| Formula | Space group | System | experiment | Method | Remark | Result |
|---|---|---|---|---|---|---|
| InGaN₂ (indium gallium nitride) | P3m1, trigonal | Si dopant on a N site (SiN) (next to 1 Ga and 3 In), ε_biaxial = +0.75%, strain plane (0001) in the ordered-cell basis, doping level 1/18 | - | LDA | - | lattice parameter a 3.349 Å; c lattice constant 5.566 Å; average bond length at the dopant site (4 nearest neighbors) 2.340 Å; ΔV_atom/V_atom 2.717 % |
| ZnO (zinc oxide) | F4̄3m, cubic | - | a = 4.463 Å (zinc blende) | PBEsol | - | lattice parameter a 4.550 Å |
| RuCuAl4 | P4/nmm | Mn substituting for Ru, 1 in 4 | - | PBE | - | lattice parameter a 4.112 Å; c lattice constant 11.78 Å; average bond length at the dopant site (8 nearest neighbors) 2.551 Å; ΔV_atom/V_atom 0.193 % |
| GaAlAsSb | P3m1, trigonal | Si dopant on an As site (SiAs), 11.1% Si doping | - | PBE | - | lattice parameter a 4.192 Å; c lattice constant 6.988 Å; average bond length at the dopant site (4 nearest neighbors) 2.453 Å; ΔV_atom/V_atom -0.383 % |
| ThCr2Si2-type YIr₂Si₂ | - | - | a = 4.048 Å (ThCr2Si2-type (low-temperature polymorph), 300 K, powder XRD) | LDA | - | lattice parameter a 4.013 Å; c lattice constant 9.839 Å; crystal density 11.10 g/cm^3; average nearest-neighbor distance ⟨dNN⟩ 2.515 Å; minimum distance between any two atoms 2.374 Å |
| Zn2GeS4 | I-42m | - | - | LDA | - | lattice parameter a 5.292 Å; c lattice constant 9.892 Å; crystal density 3.977 g/cm^3; average nearest-neighbor distance ⟨dNN⟩ 2.240 Å; minimum distance between any two atoms 2.218 Å |
| PdTeSe | P3m1, trigonal | - | - | PBEsol | - | lattice parameter a 3.900 Å; c lattice constant 4.867 Å |
| SnWTe4 | P-6m2 | Sb substituting for Te (next to 3 W), 6.25% Sb | - | rev-vdW-DF2 | - | lattice parameter a 3.595 Å; c lattice constant 14.92 Å; average bond length at the dopant site (3 nearest neighbors) 2.763 Å; ΔV_atom/V_atom -0.970 % |
| TiSnS₄ (titanium tin sulfide) | P3̄m1, trigonal | Sb dopant on a Ti site (SbTi), 1 out of 4 | - | PBE+D3(BJ) | - | lattice parameter a 3.585 Å; c lattice constant 11.35 Å; average bond length at the dopant site (6 nearest neighbors) 2.570 Å; ΔV_atom/V_atom 3.122 % |
| Sc₂InAlO₆ (scandium indium aluminum oxide) | R3, rhombohedral | - | - | PBE | - | lattice parameter a 5.277 Å; c lattice constant 28.34 Å; crystal density 4.776 g/cm^3; average nearest-neighbor distance ⟨dNN⟩ 1.997 Å; mean separation ⟨d⟩ between indium and its 6 closest neighbors 2.216 Å |
| SnSi₂Ge₃ | P3m1, trigonal | Al dopant on a Sn site (AlSn), 1 out of 4 | - | PBEsol | - | lattice parameter a 4.033 Å; c lattice constant 9.950 Å; average bond length at the dopant site (4 nearest neighbors) 2.439 Å; ΔV_atom/V_atom -1.657 % |
| rocksalt NiO | - | Al dopant on a Ni site (AlNi), 12.5% Al doping | - | PBEsol | not the ground state | lattice parameter a 4.107 Å; average bond length at the dopant site (6 nearest neighbors) 1.928 Å; ΔV_atom/V_atom 0.781 % |
| W4Ge3Si5 | Cm | V substituting for W (site 2 of 4), 1 in 12 | - | PBEsol | - | lattice parameter a 8.577 Å; cell parameter along the b axis 3.231 Å; c lattice constant 12.57 Å; average bond length at the dopant site (10 nearest neighbors) 2.623 Å; ΔV_atom/V_atom -0.432 % |
| Zn₂SSe | P3m1, trigonal | - | - | PBEsol | - | lattice parameter a 3.880 Å; c lattice constant 6.379 Å; crystal density 4.826 g/cm^3; average nearest-neighbor distance ⟨dNN⟩ 2.352 Å; minimum distance between any two atoms 2.321 Å |
| MgSn₂Br₆ (magnesium tin bromide) | P3̄1m, trigonal | - | - | LDA | - | lattice parameter a 7.020 Å; c lattice constant 6.208 Å |
| GaAl₇As₈ (gallium aluminum arsenide) | P4̄m2, tetragonal | Pb dopant on an Al site (PbAl) (site 3 of 3), 1 out of 14 | - | r2SCAN | - | lattice parameter a 8.102 Å; c lattice constant 5.724 Å; average bond length at the dopant site (4 nearest neighbors) 2.761 Å; ΔV_atom/V_atom 2.701 % |